DFT results

PET-OMat-S (machine-learned potential) run on intermetallic LiZn (Fd-3m) finished: bulk modulus = 40 GPa
DFT-PBEsol run on AgBiPCl (Pmn21) finished: bulk modulus = 43 GPa
DFT-PBEsol run on HScO2 (Pa-3) finished: bulk modulus = 181 GPa [experiment: HScO2 (Pnma): bulk modulus 101 GPa (powder, in situ X-ray diffraction to 4.12 GPa)]
DFT (LDA) run on zinc-blende Si0.5Ge0.5 finished: bulk modulus = 86 GPa
PET-MAD-S 1.6 (machine-learned potential) run on InGa2Al3P6 (indium gallium aluminum phosphide) (P31m) finished: bulk modulus = 78 GPa
MACE-MPA-0 (machine-learned potential) run on MoPtSi (molybdenum platinum silicide) (F-43m) finished: bulk modulus = 213 GPa
DFT-r2SCAN run on half-Heusler ScAuSn (F-43m) finished: bulk modulus = 101 GPa
GFN1-xTB (tight binding) run on GeC3 (P-4m2) finished: bulk modulus = 291 GPa
DFT-PBEsol run on cubic BaZrO3 (Pm-3m) finished: bulk modulus = 164 GPa
GFN1-xTB (tight binding) run on fcc Cu finished: bulk modulus = 72 GPa [experiment: bulk modulus 142 GPa (fcc)]
PET-OMAD-S+D3(BJ) (machine-learned potential) run on AsPTe3 (C2/m) finished: bulk modulus = 45 GPa
vdW-DF-cx run on PbS (lead sulfide) (Fm-3m), on the lattice of PbSe finished: bulk modulus = 37 GPa [experiment: unstrained PbS (Fm-3m): bulk modulus 52.8 GPa]
SevenNet-l3i5 (machine-learned potential) run on Pb2TiTaO6 (lead titanium tantalum oxide) (P4/mmm) finished: bulk modulus = 156 GPa
MACE-MPA-0 (machine-learned potential) run on Fe12Pt3Pd (I4/mmm) finished: bulk modulus = 160 GPa
DFT-PBEsol run on intermetallic AuCs (Pm-3m) finished: bulk modulus = 15 GPa
PET-MAD-S 1.6 (machine-learned potential) run on YSc2Ga2N5 (yttrium scandium gallium nitride) (R-3m) finished: bulk modulus = 203 GPa